We ran GGA-PBEsol on Heusler AlPd2Sc [Fm-3m, cubic] and found that its DOS within ~0.2 eV of E_F is 0.472 states/eV per atom, its mean Fermi velocity ⟨v_F⟩ is 6.359 10⁵ m/s, its isotropic shear modulus μ (Hill approximation) is 42.20 GPa, its Hill-averaged Young's modulus is 115.5 GPa, its single-crystal elastic constant C11 is 180.7 GPa and its single-crystal elastic constant C12 is 128.0 GPa.

When rock-salt quicklime [Fm-3m, cubic] (pressure: 4 GPa) is calculated with r²SCAN, the hole effective mass m_h* harmonically averaged over directions is 0.866 m_0.

When carbon [Fd-3m, cubic] (pressure: 16 GPa) is calculated with PET-OMat-S (machine-learned potential), the volume per atom is 6 Å^3/atom. In experiments on C (Fd-3m) at ambient pressure, the volume is 5.67 Å³/atom (diffraction).

We ran GLLB-SC on zinc-blende boron phosphide and found that its calculated minimum vertical band gap is 4.104 eV. In the lab, BP (F-43m) shows a smallest direct gap of 4.25 eV (film, photo- and electroreflectance).

When LiF [Fm-3m] (at 15 GPa) is calculated with GW (G₀W₀@PBE), the calculated electronic band gap is 15.2 eV. In experiments on LiF (Fm-3m) at ambient pressure, the band gap is 13.7 eV (single crystal, optical absorption).

When ordered Mg0.5Zn0.5Te [P3m1, trigonal] is calculated with GGA-PBEsol, the bulk modulus B_0 is 42 GPa.

We ran r²SCAN on the niobium hafnium carbide Nb2HfC [P63/mmc, hexagonal] and found that its DOS within ~0.2 eV of E_F is 0.944 states/eV per atom.

We ran PET-OMAD-S (machine-learned potential) on ordered TaAs0.25P0.75 [C2, monoclinic] and found that its E_form is -0.9 eV per atom.